DFT results

formula  symmetry  case  functional  cell volume per atom [A^3/atom]  experiment
ordered Cd<sub>0.6</sub>Zn<sub>0.4</sub>Se<sub>0.4</sub>Te<sub>0.6</sub>  R3m, rhombohedral  (0001) in-plane biaxial strain of +0.75%  r2SCAN  30.2  -
RbNaCdS2  I-4m2  -  PBEsol  25.8  -
IrRuBaAs<sub>2</sub>  I-4m2, tetragonal  -  PET-OMAD-S (machine-learned potential)  21.0  -
wurtzite CdS  -  ε_[0001] = -2%, uniaxial  PET-OMat-S (machine-learned potential)  26.0  unstrained CdS (P63mc): volume 25.12 Å³/atom (diffraction)
GaMgIr<sub>2</sub>  Fm-3m, cubic  -  MS0  13.8  -
GaAgSe<sub>2</sub>  P-4m2, tetragonal  -  LAK  26.2  GaAgSe2 (I-42d): volume 24.26 Å³/atom (diffraction)
GaBa<sub>2</sub>O<sub>4</sub>  I4/mmm, tetragonal  -  r2SCAN  15.3  -
D03 AlCu<sub>3</sub>  -  ε_[001] = +2%, uniaxial  r2SCAN  12.1  -
GaNbO4  F-43m  -  WC  25.0  GaNbO4 (C2): volume 12.59 Å³/atom (diffraction)
In<sub>2</sub>LuTe<sub>2</sub>S<sub>2</sub>  Cm, monoclinic  -  HSE06  28.4  -
Ga<sub>2</sub>Ca<sub>3</sub>O<sub>6</sub>  I4/mmm, tetragonal  at 9 gigapascals  PBEsol  11.5  -
Zn<sub>2</sub>IrMg  P4/mmm, tetragonal  -  PBEsol  14.3  -
Fe<sub>2</sub>RuOsP<sub>8</sub>  C2/m, monoclinic  ε_[001] = +1%, uniaxial  HSE06  13.5  -
PbSi3CGe3  Amm2  +0.75% biaxial strain in the (010) plane  HSE06  19.2  -
ordered Mg<sub>0.25</sub>Cd<sub>0.25</sub>Zn<sub>0.5</sub>Te  Amm2, orthorhombic  -  r2SCAN  31.5  -
NiRhTa  P6<sub>3</sub>/mmc, hexagonal  -  PET-OMat-S (machine-learned potential)  14.1  -